First-principles data

In the lab, LiMnPO4 (Pnma) shows an ordered moment of 5.2 μB (olivine, for Mn, neutron diffraction). orthorhombic lithium manganese(II) phosphate in No. 62 was studied in PW91, where its largest spin moment on one atom equals 4.585 μB.

trigonal MnWSb2 in No. 164 (at 4.5 GPa) was studied in LAK, where its largest spin moment on one atom equals 3.497 μB.

hexagonal WMo2ReSe8 in No. 187 (+2% biaxial strain in the (0001) plane) was studied in PBE+D3(BJ), where its largest spin moment on one atom equals 0.421 μB, its energy relative to the unstrained cell equals 6.669 meV/atom and its mean in-plane stress, positive in tension equals 3.004 GPa.

Within PBE+U, monoclinic LiTlMn4O10 in No. 6 is found to have a largest spin moment on one atom of 3.800 μB.

Within r2SCAN, monoclinic Li5Fe2Ni5O12 in No. 5 is found to have a largest spin moment on one atom of 4.030 μB.

Within PBE+U, orthorhombic Na2MnNb2O7 in No. 63 is found to have a largest spin moment on one atom of 4.630 μB.

Within PBE, monoclinic Cs4V2S5 in No. 8 (-2.4% biaxial strain in the (010) plane) is found to have a largest spin moment on one atom of 2.063 μB.

monoclinic HfTi2VO8 in No. 3 (+1.6% biaxial strain in the (010) plane) was studied in HSE06, where its largest spin moment on one atom equals 0.778 μB.

triclinic Cr3Mn3O8 in No. 2 was studied in r2SCAN, where its largest spin moment on one atom equals 4.440 μB.

Experimentally, Y2NiMnO6 (P21/c) has an ordered moment of 3.12 μB (for Mn, 10 K, neutron powder diffraction). Within PBE, hexagonal yttrium nickel manganite in No. 187 is found to have a largest spin moment on one atom of 3.488 μB.

orthorhombic LiNiSbO4 in No. 74 was studied in PBE+U, where its largest spin moment on one atom equals 1.770 μB.

Within PBE, a two-dimensional structure of Cr3CoS4Br4 (+2.4% uniaxial strain along a shortest lattice vector, other dimensions held) is found to have a largest spin moment on one atom of 2.872 μB, an energy relative to the unstrained cell of 4.764 meV/atom and a uniaxial stress, positive in tension of 2.258 N/m.